Computed values

Within HISS, Mo$_{2}$P$_{3}$ (#187) (+1.5% biaxial strain in the (0001) plane) is found to have a cell volume per atom of 15.4 Å³/atom.
Within r2SCAN+D3(BJ), VZrS$_{4}$ (#8) is found to have a lowest Γ-point phonon frequency excluding acoustic modes (imaginary reported as negative) of 99.51 cm-1.
Zr$_{2}$CdN (#166) was studied in HSE06 (remark: doubtful: it includes the strain energy of another functional's geometry), where its E$_{f}$ equals -1.05 eV per atom.
Within r2SCAN, ZnCd$_{3}$Se$_{3}$Te (#6) (-2.4% biaxial strain in the (010) plane, other dimensions held) is found to have a lowest Γ-point phonon frequency excluding acoustic modes (imaginary reported as negative) of 30.05 cm-1.
Within r2SCAN, V$_{5}$Zr (#10) is found to have a D(E) averaged from about 0.4 eV below to about 0.4 eV above E$_{F}$ of 1.592 states/eV per atom and a highest Gamma-point phonon wavenumber of the calculated cell of 267.4 cm-1.
Within PBEsol, Cu3AsTe2Se2 (C2) is found to have a compression modulus of 66 GPa.
Within PBEsol, Ta$_{4}$Ge$_{3}$Sn (#6) (remark: without LO-TO splitting) is found to have a top zone-centre optical mode of 232 cm-1.
Within SevenNet-0+D3(BJ) (machine-learned potential), Be2Sn2P3As (C2) (-2.4% biaxial strain in the (001) plane) is found to have a cell volume per atom of 19.5 Å³/atom.
SnAg (#10) was studied in HISS, where its theoretical energy band gap equals 0.00 eV.
WC-type zirconium monosulfide (+2% biaxial strain in the (10-10) plane, other dimensions held) was studied in HSE06, where its E$_{strain}$ equals 15.65 meV atom⁻¹ and its average of the two in-plane principal stresses (tension taken as positive) equals 6.832 GPa.
Ga4Al2P3As3 (P-4m2) (+4.5% uniaxial strain along [100], other dimensions held) was studied in PBEsol, where its lowest Γ-point phonon frequency excluding acoustic modes (imaginary reported as negative) equals 57.25 cm-1.
Within HSEsol, La2CoNiO6 (R-3) is found to have a maximum spin magnetic moment on a single atom of 1.628 Bohr magnetons.
Within HSE06, rhombohedral barium bismuth oxide (#148) is found to have a theoretical energy band gap of 1.01 eV.
Within BEEF-vdW, In$_{2}$LiAsTe$_{2}$ (#119) is found to have a cell volume per atom of 32.8 Å³/atom.
Within MACE-MPA-0+D3(BJ) (machine-learned potential), AgScSrS$_{3}$ (#63) is found to have a lowest Γ-point phonon frequency excluding acoustic modes (imaginary reported as negative) of 49.62 cm-1.
Within r2SCAN, Si4C3Ge (I-42m) (+1% uniaxial strain along [110]) (remark: without LO-TO splitting) is found to have a top zone-centre optical mode of 728 cm-1.
Within PBEsol, InGeSbI$_{6}$ (#149) is found to have a m$_{h}$* (harmonic average over directions) of 0.230 mₑ, a Voigt–Reuss–Hill shear modulus of 5.31 GPa, a Young's modulus E in the Hill approximation of 14.30 GPa, an elastic stiffness coefficient c$_{11}$ of 26.13 GPa and an elastic stiffness coefficient c$_{12}$ of 14.50 GPa.
Within PBEsol, Ta4Nb2C3 (P3m1) is found to have an E$_{f}$ of -0.63 eV per atom.
MgCa$_{4}$Te$_{5}$ (#71) was studied in r2SCAN (remark: without LO-TO splitting), where its top zone-centre optical mode equals 214 cm-1.
Within HSE12s, PbSn4Te5 (R-3m) is found to have a theoretical energy band gap of 0.35 eV.
CuGeSbTe (R3m) was studied in r2SCAN, where its lowest Γ-point phonon frequency excluding acoustic modes (imaginary reported as negative) equals 42.84 cm-1.
Within AM05, RuCoMo$_{2}$W (#42) (remark: doubtful: it includes the strain energy of another functional's geometry) is found to have a mixing energy relative to WMo$_{2}$Co$_{2}$ and WMo$_{2}$Ru$_{2}$ in the I4mm structure of -32.09 meV atom⁻¹.
GaAl2P2As (I-4m2) (+1.5% biaxial strain in the (001) plane) was studied in r2SCAN, where its E$_{strain}$ equals 3.853 meV atom⁻¹ and its average of the two in-plane principal stresses (tension taken as positive) equals 1.949 GPa.
Within r2SCAN, CdBaOSe (#186) (+0.75% biaxial strain in the (0001) plane) is found to have a cell volume per atom of 25.6 Å³/atom.
Within PET-OMAD-S (machine-learned potential), Ni$_{3}$Nb$_{2}$Mg (#123) (+1.6% biaxial strain in the (001) plane) is found to have a lowest Γ-point phonon frequency excluding acoustic modes (imaginary reported as negative) of 86.50 cm-1.
lanthanum scandium oxide (#161) was studied in PET-OMAD-S (machine-learned potential) (remark: doubtful), where its cell volume per atom equals 13.4 Å³/atom. Measurements on LaScO3 (Pnma) find a volume of 13.31 Å³/atom (diffraction).
AgAlS2 (R-3m) (-1% biaxial strain in the (0001) plane) was studied in rev-vdW-DF2, where its cell volume per atom equals 19.3 Å³/atom. Experiment gives unstrained AgAlS2 (P3m1) a volume of 18.14 Å³/atom (diffraction).
Within r2SCAN, HgSn$_{2}$Pb$_{2}$S$_{5}$ (#8) (+1.5% biaxial strain in the (010) plane, other dimensions held) is found to have a lowest Γ-point phonon frequency excluding acoustic modes (imaginary reported as negative) of 23.83 cm-1.
Cu$_{4}$Cs$_{4}$Te$_{3}$Se (#8) (-4.5% uniaxial strain along [100]) was studied in GW (G0W0@PBEsol), where its theoretical lowest direct bandgap equals 2.500 eV.
Within PBEsol, monoclinic In2AlGaSe4 (C2) is found to have a crystal density of 5.348 g/cc, a mean nearest-neighbour distance of 2.600 angstrom, a lattice constant a of 10.11 angstrom, a b of 8.034 angstrom, a lattice constant c of 6.211 angstrom and a conventional unit-cell parameter β of 127.7 deg.
Within HSE06, Ga$_{2}$SrBa$_{2}$AsP$_{3}$ (#8) (remark: doubtful) is found to have a m$_{h}$* (harmonic average over directions) of 0.329 mₑ.
Within rVV10, SnMoS$_{2}$Se$_{2}$ (#187) (remark: doubtful: it relaxed to a cell whose proportions differ from the given one's by over 8%) is found to have an E$_{f}$ of -0.34 eV per atom.